Computed values

Q: What does HSE give for TiAlO3 (R3c)?
A: The largest single-site spin moment (m$_{max}$) is 0.703 Bohr magnetons.

Task: estimate the GGA-PBEsol result for the IrSn$_{2}$ (111) surface (Fm$\bar{3}$m) (14.7 Å thick).
Answer: work function Φ 4.37 eV

Task: estimate the GGA-PBEsol result for the WGe$_{2}$ (100) surface (I4/mmm) (14.9 Å thick).
Answer: average nearest-neighbor distance 2.647 Å, slab thickness d between the centres of the outermost atoms 13.35 Å and shortest interatomic distance 2.553 Å

Q: What does PET-OMat-S (machine-learned potential) give for Pd$_{2}$Ni$_{3}$ (C2/m)?
A: The lowest optical phonon frequency at Γ (imaginary shown as negative) is 104.5 cm⁻¹.

Q: What does PET-OMat-S+D3(BJ) (machine-learned potential) give for K$_{4}$SeS (P4/mmm)?
A: The G$_{Hill}$ is 8.27 GPa, the Hill-averaged Young's modulus is 21.84 GPa, the alloy formation enthalpy from the Fm$\bar{3}$m parent compounds K$_{2}$Se and K$_{2}$S is 2.735 meV/atom, the Poisson's ratio (Voigt–Reuss–Hill average) is 0.321, the polycrystalline longitudinal sound velocity is 3.844 km/s and the transverse acoustic velocity v$_{T}$ in polycrystalline form is 1.972 km/s.

Q: What does LDA give for 2H-ZnSe?
A: The calculated E$_{g}$^dir is 1.088 eV.
Measurements on ZnSe (P63mc) find a band gap of 2.87 eV (at 15 K, by transmission spectroscopy, on a single crystal).

Q: What does HSE give for the Sn$_{2}$STe (11$\bar{2}$0) surface (R$\bar{3}$m) (4.3 Å thick)?
A: The calculated electronic band gap is 1.63 eV.

Task: estimate the revPBE+D3(BJ) result for Sb$_{\mathrm{Si}}$ (site 1 of 2) in Ge$_{2}$SiN$_{4}$ (Pm) (25% Sb substitution).
Answer: calculated largest gap near E$_{F}$ 1.477 eV and calculated energy gap between occupied and unoccupied states 0.000 eV

Task: estimate the GGA-PBE result for As$_{\mathrm{O}}$ in a sheet of SnO (12.5% As substitution) (remark: doubtful).
Answer: work function Φ 4.56 eV

Task: estimate the GGA-PBE result for the Ag$_{2}$ClBr (11$\bar{2}$0) surface (R$\bar{3}$m) (8.1 Å thick).
Answer: EA 4.63 eV

Task: estimate the vdW-DF-cx result for a nanosheet of Ge$_{2}$BiSb$_{3}$Te$_{8}$ (Pm) (1 monolayer) (remark: doubtful: it includes the strain energy of another functional's geometry).
Answer: formation enthalpy -0.08 eV per atom

Task: estimate the GGA-PBEsol result for a (111) film of ScIn3 (about 13 Å thick, with Mg for the outermost In).
Answer: work function Φ 3.82 eV

Task: estimate the GGA-PBEsol result for the CdSiAs$_{2}$ (11$\bar{2}$0) surface (R3m) (4.1 Å thick).
Answer: calculated E$_{g}$^dir 1.144 eV
Experiment gives bulk CdSiAs2 (chalcopyrite, I-42d) a band gap of 1.55 eV.

Q: What does r²SCAN give for the (110) surface of TiRhCoAl (P4mm) (8.5 Å film) (remark: doubtful)?
A: The DOS near E$_{F}$ (about ±0.2 eV) is 0.308 states/eV per atom.

Task: estimate the MACE-MPA-0+D3(BJ) (machine-learned potential) result for neutral V$_{\mathrm{O}}$ (site 4 of 5) in AlPb$_{2}$TaO$_{6}$ (Pmm2) (40 atoms per supercell, pure elements as reference).
Answer: defect formation energy 5.47 eV

Task: estimate the GGA-PBEsol result for neutral V$_{\mathrm{La}}$ in La$_{2}$BiO$_{2}$ (I4/mmm) (25 atoms per supercell, pure elements as reference).
Answer: defect formation energy 6.99 eV